Simulation summary

Within DD-RSH-CAM, KRbLaYTe4 (P2/m) (-0.8% biaxial strain parallel to (001)) is found to have a theoretical smallest valence-to-conduction band gap at the same k-point of 2.442 eV. Within PBEsol, MgLaAuZn (Imm2) is found to have a density of electronic states g(E) within roughly 0.4 eV on either side of the Fermi level of 0.532 states/eV per atom and an ω_max(Γ) of the simulation cell of 193.1 cm^-1. Within PBEsol, ordered Mg0.5Zn0.5Se0.5Te0.5 (Cc) is found to have a softest optical mode frequency at q = 0 (negative if unstable) of 58.07 cm^-1, an average electronic part of the relative permittivity of 6.602 and a direction-averaged n(0) of 2.570. Within HSE06, C49 hafnium disilicide (at p = 4 GPa) is found to have a mean atomic volume of 15.8 Å3/atom. When HfSi2 (Cmcm) at ambient pressure is measured, the volume is 16.23 Å³/atom (diffraction).